First-principles data

BLYP predicts that huntite-type GdFe3(BO3)4 (remark: in its own antiferromagnetic order) has a magnetic moment per atom of 0.00 μ_B/atom.
rev-vdW-DF2 predicts that Ti2AlC MAX phase (P6_3/mmc, no. 194) has a magnetic moment per atom of 0.00 μ_B/atom.
PBE0 predicts that Cu3Mg(OH)6Cl2 (P-3m1, no. 164) has a magnetic moment per atom of 0.17 μ_B/atom.
B3LYP gives MoBr3 (Pmmn, no. 59) (remark: it relaxed far from the starting structure; in its own antiferromagnetic order) a magnetic moment per atom of 0.00 μ_B/atom.
optB88-vdW gives Co2B (I4/mcm) a magnetic moment per atom of 0.66 μ_B/atom. Measurements on Co2B (I4/mcm) find a net moment of 0.54 μB/atom (at a low temperature, by magnetometry, on a single crystal).
RPBE predicts that Fe2Ge3 (P-4c2, no. 116) has a magnetic moment per atom of 0.00 μ_B/atom.
DFT (r2SCAN) gives Heusler Ni2HfAl (Fm-3m, no. 225) a magnetic moment per atom of 0.00 μ_B/atom.
r2SCAN+D4 gives Sr2(VO)3(SeO3)5 (Pnma, no. 62) (remark: in its own antiferromagnetic order) a magnetic moment per atom of 0.00 μ_B/atom.
vdW-DF-cx predicts that Th2S3 (Pnma, no. 62) has a magnetic moment per atom of 0.00 μ_B/atom.
vdW-DF3-opt2 predicts that CrP4 (C2/c) has a magnetic moment per atom of 0.00 μ_B/atom.
DFT (LDA) gives Fe3P (I-4) a magnetic moment per atom of 1.11 μ_B/atom. When Fe3P (I-4) is measured, the saturation moment per atom is 1.381 μB (magnetization extrapolated to infinite field and 0 K).
revPBE predicts that Co2Al5 (P6_3/mmc, no. 194) has a magnetic moment per atom of 0.00 μ_B/atom.
LAK predicts that EuAuSb (P63/mmc) has a magnetic moment per atom of 2.33 μ_B/atom. As measured, it has a saturation moment per atom of 2.273 μB (single crystal, in a saturating field, in the basal plane, Isothermal magnetization at 2 K).
r2SCAN+U gives rutile CoF2 (remark: in its own antiferromagnetic order) a magnetic moment per atom of 0.00 μ_B/atom.
DFT (LDA) gives hcp Tm (remark: 4f moments left out) a magnetic moment per atom of 0.00 μ_B/atom. Experimentally, it has a saturation moment per atom of 7.14 μB (low-temperature saturation magnetization).
DFT (PBE) predicts that Ce3Pd3Bi4 (I-43d, no. 220) (remark: in its own antiferromagnetic order) has a magnetic moment per atom of 0.00 μ_B/atom.